Computed values

r2SCAN gives a neutral Au vacancy defect (next to 1 Ag, 8 Au and 3 Zr) in AgAu6Zr in #12 (32-atom cell) a mean outward shift of the defect site's first shell of neighbours of -0.057 Å and a largest shift of a host atom of 0.129 Å.
OFR2 predicts that Ni2GeS4 in #227 has a calculated band gap of 0.00 eV.
r²SCAN+D3(BJ) gives epsilon-InSe in #187 a calculated smallest direct gap of 0.824 eV. In the lab, it shows a band gap of 1.31 eV (4 K, near-band-edge photoluminescence peak).
r2SCAN predicts that BaSrRh2Co2Sn4 in Imma has a formation energy of -0.35 eV per atom.
r2SCAN predicts that WSi2 in #63 has a volume of 13.7 Å³ per atom. In the lab, WSi2 (I4/mmm) shows a volume of 13.48 Å³/atom (diffraction).
HSE06 gives the (010) face of LaBa3S4 in #13 (8.7 Å film) a density of states within about 0.2 eV of the Fermi level of 0.443 states/eV per atom.
r2SCAN gives the (110) face of PdIrNb2 in #123 (7.9 Å film) a work function of 4.13 eV.
r2SCAN gives the (0001) face of Zn2Co3Ge2 in #166 (19.3 Å film) a work function of 4.18 eV.
HSE06 predicts that Pd2Pt13Al in #38 (middle pair) has a density of states within about 0.4 eV of the Fermi level of 0.930 states/eV per atom.
HSE06 predicts that ordered Hf1.75Ti0.25Ir in #8 (close pair) (remark: doubtful: it includes the strain energy of another functional's geometry) has an interaction energy of the pair (negative for attraction) of -0.567 eV.
TM gives a neutral O vacancy defect (site 2 of 5) in CrMgO4 in #12 (24-atom cell) a net spin moment of the cell of 1.996 μB and a largest spin moment on one atom of 1.820 μB.
LDA gives the (11-20) face of Ta2CN in #187 (8.9 Å film) (remark: doubtful: it includes the strain energy of another functional's geometry) a surface energy of 3.31 J/m².
HISS predicts that the (010) face of KRbSe5 in #8 (16.8 Å film) (remark: doubtful: the cells may differ in a second way, such as a distortion that only some of them made, so their differences needn't come from the stated change) has an ionization potential of 4.96 eV.
r2SCAN gives VNi5 in C2/m a volume of 10.7 Å³ per atom.
r2SCAN gives the (10-11) face of Bi4AuPd2 in #166 (7.8 Å film) a mean distance to the nearest neighbour of 2.834 Å, a distance between the film's outermost nuclei of 6.426 Å and a shortest distance between two atoms of 2.772 Å.
r2SCAN predicts that Zn at the Pt position in Pd2Pt6B in #225 (1 in 24) has a substitution energy of -1.17 eV.